Simulation summary

Formula; Symmetry; Case; Theory; Remark; Result; measured
cubic BSb; -; -; PET-OMat-S+D3(BJ) (machine-learned potential); -; atomic volume 18 Å³/atom; -
tetragonal Cl2 Sr1; P42/mnm, #136; -; PBE; without LO-TO splitting; maximum zone-center phonon frequency (no LO-TO splitting) 223 1/cm; -
rhombohedral As1 Ga4 N1 P2; R3m, #160; -; PET-OMat-S (machine-learned potential); -; formation energy from the elements -0.2 eV/atom; -
hexagonal Pb1 Te1; P63/mmc, #194; -1.5% (0001) biaxial strain; B3PW91; doubtful: the run may have ended in a false, metastable or unconverged electronic or spin state; calculated band-gap energy 0.6 eV; unstrained Pb1 Te1 (rock salt, Fm-3m): band gap = 0.19 eV (4 K, earlier experiment)